Simulation summary

## orthorhombic CdAlSbTe (Pmn2_1, orthorhombic)
r²SCAN results
E_form: -0.41 eV atom⁻¹

## monoclinic CuV4O11 (Cm, monoclinic), (111) slab
r2SCAN+U+rVV10 results
surface formation energy: 0.69 J m-2

## orthorhombic SrPtZn (Cmcm, orthorhombic)
r²SCAN results
mean atomic volume: 21.9 Å^3/atom

## rhombohedral YZrCo7 (R-3m, rhombohedral), (11-29) slab
r²SCAN results
surface formation energy: 2.11 J m-2

## spinel CuCr2Se4
r²SCAN results
magnetic moment per atom: 0.75 μB/atom
experiment: saturation moment per atom = 0.706 μB (spinel, 4 K)

## rhombohedral Sb3S2 (R-3m, rhombohedral)
r2SCAN+rVV10 results
mean atomic volume: 25.7 Å^3/atom

## β-ZrSi (Cmcm, orthorhombic), dilute solid solution of bismuth
r²SCAN results
enthalpy of dissolution per Bi atom: 1.89 eV
solution enthalpy ΔH_sol of Bi at the solid solubility limit: 2.15 eV
misfit volume of Bi: 14.2 Å3

## monoclinic Ag3F8 (P2_1/c, monoclinic)
r²SCAN results
mean atomic volume: 13.6 Å^3/atom
experiment: volume = 13.71 Å³/atom (diffraction)

## hexagonal Co3Pd (P6_3/mmc, hexagonal)
r²SCAN results
B0: 204 GPa

## trigonal NiAs2O6 (P-31m, trigonal)
r²SCAN results
B0: 177 GPa

## monoclinic AgMg2InSe4 (Cm, monoclinic), (010) slab
RPBE results
remark: relaxed again to a volume 9% larger than its try's
H adsorption energy (RPBE): 0.94 eV

## orthorhombic Sc2SbS (Pnma, orthorhombic), (110) slab
r²SCAN results
work function φ: 3.00 eV

## olivine-type Ca2GeO4
r²SCAN results
E_form: -2.80 eV atom⁻¹

## B19′ ZrCu
r2SCAN+rVV10 results
magnetic moment per atom: 0.00 μB/atom

## orthorhombic Pd3In2P (Cmcm, orthorhombic)
r²SCAN results
E_form: -0.54 eV atom⁻¹

## tetragonal MgHf2Ni9 (P4/mmm, tetragonal)
r²SCAN results
mean atomic volume: 12.3 Å^3/atom